Benchmark for 2H beta-CuCNS

Lattice constant a
- calculated, DFT-PBEsol: 3.762 Å
- calculated, DFT-r2SCAN: 3.788 Å
- calculated, DFT-HSE06: 3.888 Å
- measured: 3.85 Å

Band gap
- calculated, rSCAN: 2.19 eV
- calculated, DFT-PBEsol: 1.89 eV
- calculated, TASK: 2.54 eV
- calculated, r²SCAN-L: 2.10 eV
- calculated, GLLB-SC: 3.93 eV
- calculated, DFT (LDA): 1.93 eV
- calculated, WC: 1.93 eV
- calculated, DFT-PBE: 2.04 eV
- calculated, r²SCAN+D4: 2.11 eV
- calculated, TPSS: 2.14 eV
- calculated, DFT-HSE06: 3.20 eV
- calculated, AM05: 2.03 eV
- calculated, r²SCAN+D3(BJ)-ATM: 2.17 eV
- calculated, GW (G₀W₀@PBE): 3.15 eV
- measured: 3.6 eV

Lattice constant c
- calculated, DFT-PBEsol: 10.86 Å
- calculated, DFT-HSE06: 10.94 Å
- calculated, DFT-r2SCAN: 10.91 Å
- measured: 10.97 Å (β, 2H, single crystal, X-ray diffraction)
- measured: 10.938 Å